Simulation summary

Within PET-MAD-S 1.6+D3(BJ) (machine-learned potential), Mg5ZnO6 (P-3m1) (under an applied pressure of 10 GPa) is found to have a lattice thermal conductivity at 300 K, averaged over x, y and z of 26.93 W/m·K, a κ_ph(300 K) perpendicular to the c axis of 31.79 W/m·K, a lattice thermal conductivity parallel to c (300 K) of 17.23 W/m·K and a lattice thermal conductivity (κ_xx + κ_yy + κ_zz)/3 at 300 K with one isotope per element of 29.79 W/m·K.
Pd4AgAl5 (P4/mmm) was studied in r²SCAN, where its D_calc equals 7.619 g cm⁻³, its mean distance to the closest neighbouring atom equals 2.640 angstrom, its a-axis length equals 3.090 angstrom, its lattice parameter c equals 15.26 angstrom and its average Pd-site bond length (8 nearest neighbors) equals 2.641 angstrom.
Within HSE, NiCu3Ag2 (P-3m1) (uniaxial [0001] strain of +1%) is found to have a V/N of 14 Å³/atom.
Within EV93, In2AlGaS6 (P1) (on the lattice of In2AlGaSe6) is found to have a calculated band-gap energy of 2.2 eV.
Within r²SCAN, Sc3TiSn2N2 (P3m1) is found to have a phonon-limited basal-plane resistivity at 300 K of 14.98 μΩ-cm, a phonon resistivity ρ_ph parallel to c at T = 300 K of 90.58 μΩ-cm, an electron-phonon coupling parameter of 0.277 and a mean free path of electrons at 300 K of 8.758 nm.
Al4PAs3 (Pmm2) was studied in GGA-PBEsol, where its arithmetic mean of the Voigt and Reuss shear moduli equals 41.02 GPa, its E_VRH equals 104.3 GPa, its Poisson's ratio (Hill) equals 0.271, its Vickers hardness (empirical model) equals 6.193 GPa and its isotropic aggregate V_P equals 6.206 km s⁻¹.
Pd3Se2 (R32) was studied in GGA-PBEsol, where its bulk modulus B equals 108 GPa.
Lu2C3N6 (R32) (+0.75% biaxial strain in the (10-10) plane) was studied in GGA-PBEsol (remark: without LO-TO splitting), where its top zone-centre optical mode equals 2061 cm-1. In the lab, unstrained Lu2C3N6 (R-3c) shows a highest zone-centre phonon of 2080 cm⁻¹ (infrared).